Calculated properties

- InZr3 [Pm-3m, No. 221]: r2SCAN ratio of absorption cross-section to particle volume for a small sphere suspended in water at wavelengths of 400 to 700 nm 15 μm²/μm³, ratio of absorption cross-section to particle volume for a small sphere suspended in water at wavelengths of 700 to 1350 nm 4.5 μm²/μm³
- Al2Cu3Zr3 [P63/mcm, No. 193]: r2SCAN ratio of absorption cross-section to particle volume for a small sphere suspended in water at wavelengths of 400 to 700 nm 14 μm²/μm³, ratio of absorption cross-section to particle volume for a small sphere suspended in water at wavelengths of 700 to 1350 nm 3.8 μm²/μm³
- GaZn3Ca3 [C2/m, No. 12]: r2SCAN elastic constant C11 64.1 GPa, elastic constant C12 29.3 GPa, elastic constant C13 30.6 GPa, elastic constant C22 71.8 GPa, elastic constant C23 25.6 GPa, elastic constant C33 70.0 GPa
- Rb2MoO2F4 [Ama2]: r2SCAN r2SCAN-calculated gap in the absence of spin-orbit effects 3.88 eV
- Ac2IF5 [Immm, No. 71]: r2SCAN Bader partial charge averaged over Ac sites 2.46 e, Bader partial charge averaged over I sites -0.72 e, Bader partial charge averaged over F sites -0.84 e
- Nb3SeIBr3Cl3 [P3m1, No. 156]: HSE06 theoretical E_g (direct) 1.63 eV, theoretical band-gap energy (incl. SOC) 1.63 eV, theoretical direct band gap with SOC 1.63 eV
- AlCuCoZr [F-43m, No. 216]: r2SCAN interband part of Im ε(ω) at a photon energy of 3 eV 12, interband part of Im ε(ω) at a photon energy of 5 eV 13
- PtErF7 [P21/c, No. 14]: r2SCAN compression modulus 62 GPa
- Al5MgSc6 [Cmmm, No. 65]: r2SCAN Sc 3d orbital occupancy per atom 2.0, centroid of the occupied Sc 3d PDOS (E_F = 0) -1.64 eV, Al 3p orbital occupancy per atom 2.5, centroid of the occupied Al 3p PDOS (E_F = 0) -2.46 eV
- Rb3TiBr6 [P21/c]: HSE06 theoretical bandgap energy 2.75 eV
- Sn2FeLa6S14 [P3, No. 143]: r2SCAN shifted to the HSE06 gap refractive index in the long-wavelength limit 2.37, optical dielectric constant 5.61, n(589 nm) 2.46, static electronic birefringence 0.023, 589 nm birefringence 0.026, Abbe number V_d 21
- Hf2PuNa3Te6 [C2/m, No. 12]: r2SCAN+rVV10 net spin moment 0.00 Bohr magnetons per atom
- CaSrNI [R3m, No. 160]: r2SCAN+rVV10 DOS effective mass m_d* of the conduction band 1.3 m_e, electron effective density of states (Nc) at 300 K 3.8e+19 cm⁻³, energy separation between the two lowest conduction bands 1.08 eV, hole effective mass 12 m_e, effective hole mass for density of states calculations 28 m_e, valence band effective density of states N_v at 300 K 3.6e+21 cm⁻³
- InSmSrBr6 [P-31c, No. 163]: HSE06 (remark: 4f levels left out) theoretical bandgap energy 3.68 eV
- Nb3SeI3Br4 [P3m1, No. 156]: r2SCAN+rVV10 effective hole mass parallel to the ab plane 7.2 m_e, effective mass of holes in the c direction 7.9 m_e
- ZrEuSe3 [Pnma, No. 62]: r2SCAN zz component of the Eu electric-field-gradient tensor in its principal axis system -3.46 ×10²¹ V/m², Eu quadrupolar asymmetry parameter η_Q 0.30, Eu quadrupolar coupling constant C_Q (absolute value) 75.5 MHz, highest-frequency Eu NQR line 22.3 MHz, zz component of the Zr electric-field-gradient tensor in its principal axis system -3.71 ×10²¹ V/m², Zr quadrupolar asymmetry parameter η_Q 0.39
- TiCaTlBr6 [C2/c, No. 15]: r2SCAN+U+rVV10 zz component of the Tl electric-field-gradient tensor in its principal axis system -1.94 ×10²¹ V/m², Tl quadrupolar asymmetry parameter η_Q 0.82, zz component of the Ca electric-field-gradient tensor in its principal axis system 0.71 ×10²¹ V/m², Ca quadrupolar asymmetry parameter η_Q 0.29, Ca quadrupolar coupling constant C_Q (absolute value) 0.703 MHz, highest-frequency Ca NQR line 0.149 MHz
- Zn3Ni2Sr [Cmcm, No. 63]: r2SCAN elastic constant C11 111 GPa, elastic constant C12 61.0 GPa, elastic constant C13 41.9 GPa, elastic constant C22 139 GPa, elastic constant C23 72.5 GPa, elastic constant C33 155 GPa
- MnMgP4O12 [C2/c, No. 15]: r2SCAN+U Bader partial charge averaged over Mg sites 1.80 e, Bader partial charge averaged over Mn sites 1.63 e, Bader partial charge averaged over P sites 3.89 e, Bader partial charge averaged over O sites -1.58 e
- AgCu3Sc4 [P4/mmm, No. 123]: r2SCAN modulus of rigidity 41.7 GPa, elastic modulus (E) 109 GPa, transverse contraction ratio 0.31, density ρ 5.61 g/cc, bulk modulus 93.7 GPa, universal elastic anisotropy (A_U) 0.26
- FeBO3 [P63/mmc, No. 194]: r2SCAN+U average volume per atom 11.5 A^3/atom [observed: FeBO3 (R-3c): volume = 8.95 Å³/atom (diffraction)]
- ErHoO2S [P3m1, No. 156]: r2SCAN effective hole mass parallel to the ab plane 0.75 m_e, effective mass of holes in the c direction 5.7 m_e
- ZnNi9Cr2 [P4/mmm, No. 123]: r2SCAN real dielectric function ε_1(633 nm) -18, imaginary part of the dielectric function at 633 nm 36
- AgSrBa [I4mm, No. 107]: r2SCAN spectral extent of optical hyperbolicity 0.00 eV, mean ε2 over 800–2500 nm (interband only, no Drude term) 22